DFT results

* MgSnN2 (magnesium tin nitride) in R3m, (11-20)-oriented surface, 3.4 Å thick film: PBE+D3(BJ) calculated band gap Eg 1.18 eV [experiment: bulk MgSnN2 (alloy, Fm-3m): band gap 2.3 eV]
* Cd2Pb3SeTe4 in R-3m, (11-20)-oriented surface, 8.8 Å thick film: DFT-PBE calculated band gap Eg 0.76 eV
* Hf2S2SeTe, 2D sheet: DFT-PBEsol (remark: doubtful: the gap is so narrow that the bands may be crossed or inverted) calculated band gap Eg 0.02 eV
* rutile SnO2 in P42/mnm: HSE06@PBE calculated band gap Eg 2.34 eV [experiment: band gap 3.6 eV (300 K, optical)]
* ordered Mg0.5Zn0.5O in P4/mmm: HSE06@PBE calculated band gap Eg 3.72 eV [experiment: Mg0.5Zn0.5O (alloy, P63mc): band gap 4.5 eV (film)]
* HgYCsSe3 in Cmcm, (110)-oriented surface, 4.1 Å thick film: rev-vdW-DF2 calculated band gap Eg 1.55 eV [experiment: bulk HgYCsSe3 (orthorhombic, Cmcm): band gap 2.54 eV (single crystal, (001) face, measured on (001) crystal face)]
* CdSe (cadmium(II) selenide), (10-10)-cut slab, film thickness ~11 Å: DFT-HSE06 calculated band gap Eg 2.08 eV
* CdI2-type magnesium diiodide, 2D sheet, 4-layer: r²SCAN+D3(BJ) calculated band gap Eg 4.21 eV
* NbTaLi2O6 in C2: HSE06@PBE (remark: doubtful: the step to a band edge, which was taken from another method's bands, may not hold here) calculated band gap Eg 5.78 eV
* BN (boron nitride), 2D sheet: DFT (LDA) calculated band gap Eg 4.60 eV
* ordered GaTe0.5Se0.5, 2D sheet: GLLB-SC calculated band gap Eg 2.39 eV
* diamond cubic Si in Fd-3m, (110) surface, 3.8 Å film, hydrogen-capped: HSE06@PBE calculated band gap Eg 2.87 eV [experiment: bulk Si (diamond structure, Fd-3m): band gap 1.12 eV]
* Cd2Ba3Sb4 in C2/m: DFT (LDA) calculated band gap Eg 0.00 eV
* MgLa3 in Pm-3m, (111)-oriented surface, 8.7 Å thick film: optB88-vdW calculated band gap Eg 0.00 eV
* WS2 (tungsten(IV) sulfide) in P63/mmc: r²SCAN+rVV10 calculated band gap Eg 1.14 eV [experiment: band gap 1.3 eV (2H, bulk)]
* TaTiCN in R3m, (11-20)-oriented surface, 4.6 Å thick film: DFT-PBEsol calculated band gap Eg 0.00 eV